First-principles data

With hybrid DFT (HSE06), we obtain for RbPdHCl6 (P-1) a computed least direct gap of 2.33 eV and a computed band gap with spin-orbit coupling of 2.06 eV.

Calculations on K3CuCl5 (I422) with r2SCAN+U+rVV10 yield a computed least direct gap of 1.12 eV.

With r2SCAN+rVV10, we obtain for CsHg2AuBr8 (P-1) a computed least direct gap of 1.36 eV and a computed band gap with spin-orbit coupling of 1.30 eV.

Calculations on NaNbO3 (Pnma) with hybrid DFT (HSE06) yield a computed least direct gap of 3.42 eV and a computed band gap with spin-orbit coupling of 3.39 eV. When NaNbO3 (Pbcm) is measured, the smallest direct gap is 4.45 eV (295 K, spectroscopic ellipsometry) and the band gap is 3.4 eV (photoconductivity).